Simulation summary

WC run on Sc₂RhCu [Fm3̄m] finished: D(E) averaged from about 0.2 eV below to about 0.2 eV above EF = 0.667 states/eV per atom, average Fermi velocity = 5.232 10⁵ m/s
DFT-r2SCAN run on SrAu5 [P6/mmm] finished: formation energy from the elements = -0.5 eV/atom
LDA+U run on monoclinic sodium nickelate finished: magnetic moment = 0.2 Bohr magnetons per atom
rev-vdW-DF2 run on oxygen (O) [Cmcm] finished: strong optical absorption onset E_onset at 10 μm⁻¹ = 1.249 eV, reflectivity R(λ = 589 nm) = 47.62 %, n(589 nm) = 3.253, optical constant k at λ = 589 nm = 2.599, n(193 nm) = 0.268, optical constant k at λ = 193 nm = 2.570 [experiment: O2 (solid): refractive index = 1.25 (4 K)]
r2SCAN+D3(BJ) run on NbP6O12 [R-3] finished: cell parameter a = 10.14 angstrom, c-axis lattice parameter = 9.190 angstrom, density ρ = 2.867 g/cm^3, mean nearest-neighbour distance = 1.633 angstrom, minimum first-shell distance around P = 1.594 angstrom, maximum first-shell P–neighbour separation r_max = 1.652 angstrom
r2SCAN+D3(BJ) run on C4H4GaI3N2 [P-1], -2.4% biaxial strain in the (010) plane finished: mean atomic volume = 19 A^3/atom [experiment: unstrained C4H4GaI3N2 (P-1): volume = 19.56 Å³/atom (123 K, diffraction)]
DFT (LDA) run on trirutile MgBi₂O₆ finished: mean atomic volume = 13 A^3/atom
DFT-PBEsol run on Au₂Cu₃NiSn₂ [Amm2] finished: compression modulus = 132 GPa
TASK run on NaCaCoH₆ [F4̄3m] (remark: doubtful) finished: orientationally averaged effective hole mass (harmonic average) = 7.934 m_0
DFT-PBEsol run on LiAgSO₄ [I4̄] finished: CBM effective mass = 0.61 m_0
DFT-r2SCAN run on Cu₄Sn [R3̄m] finished: D(E) averaged from about 0.2 eV below to about 0.2 eV above EF = 0.273 states/eV per atom, Hill shear modulus = 22.86 GPa, E_VRH = 64.02 GPa, elastic stiffness coefficient c11 = 123.2 GPa, elastic stiffness coefficient c12 = 90.11 GPa, elastic stiffness coefficient c13 = 97.79 GPa
DFT-r2SCAN run on Ti₂CuAl [P2₁/m], ε_[100] = -2.4%, uniaxial finished: maximum first-shell Cu–neighbour separation r_max = 2.916 angstrom, average Poisson strain = 0.739 %
DFT-HSE06 run on Cr₂ZrS₄ [C2/m], alternating spin-up and spin-down (100) planes finished: calculated E_gap = 0.0 eV
DFT-PBEsol run on CrRh₄RuAl₂ [P4/mmm] finished: mean atomic volume = 13 A^3/atom
r2SCAN+D3(BJ) run on VTiSe₃Te [Pm] finished: formation energy from the elements = -1.0 eV/atom
DFT-PBEsol run on LaZr₂Sn [Cmcm] finished: formation energy from the elements = -0.5 eV/atom
DFT (LDA) run on BaPdLiGa [R3m] finished: calculated E_gap = 0.0 eV
DFT-r2SCAN run on Nb2WAl12 [Cm] finished: mean atomic volume = 16 A^3/atom
DFT-PBEsol run on indium(I) selenide (In₂Se) [C2/m], lattice fixed to that of In₂Te (remark: doubtful) finished: D(E) averaged from about 0.2 eV below to about 0.2 eV above EF = 0.220 states/eV per atom
GW (G0W0 from PBEsol) run on In₂CaF₄ [I4/mmm] finished: strong optical absorption onset E_onset at 10 μm⁻¹ = 3.311 eV, reflectivity R(λ = 589 nm) = 17.47 %, n(589 nm) = 2.437, optical constant k at λ = 589 nm = 0.000, n(193 nm) = 0.957, optical constant k at λ = 193 nm = 0.773
DFT-HSE06 run on TaVB₄ [Pmma] finished: calculated E_gap = 0.0 eV
DFT-HSE06 run on Y₄Pd₂ZnGa [R3̄m] finished: mean atomic volume = 22 A^3/atom
r2SCAN-L run on La₂BiAs [P4/mmm] finished: mean atomic volume = 33 A^3/atom
DFT-r2SCAN run on HfFeAs [P6̄2m], lattice fixed to that of NbFeAs (remark: doubtful: it relaxed to a cell whose proportions differ from the given one's by over 8%) finished: calculated E_gap = 0.0 eV
DFT (LDA) run on Ti₂Rh₄Ni₂B [I4/mmm] finished: D(E) averaged from about 0.2 eV below to about 0.2 eV above EF = 0.653 states/eV per atom
PET-OMat-S (machine-learned potential) run on ZrV₂Te₄ [C2/m] finished: mean atomic volume = 26 A^3/atom
DFT-HSE06 run on Mo₂TiSe₃Te₃ [P3m1] finished: D(E) averaged from about 0.2 eV below to about 0.2 eV above EF = 0.235 states/eV per atom
PET-OMat-S (machine-learned potential) run on HgAg₄As₂ [R3̄m] finished: lowest Γ-point phonon frequency excluding acoustic modes (imaginary reported as negative) = 21.66 1/cm
AM05 run on RbCoO₂ [P6₃/mmc] finished: compression modulus = 138 GPa
HISS run on Ca₂NiN₂ [C2/m] (remark: doubtful) finished: calculated minimum direct band gap = 0.884 eV
DFT-HSE06 run on PbCd₄Se₅ [Imm2] finished: mean atomic volume = 31 A^3/atom
DFT-PBEsol run on ordered Zr₀.₇₅Ti₀.₂₅Bi [P3m1] finished: formation energy from the elements = -0.3 eV/atom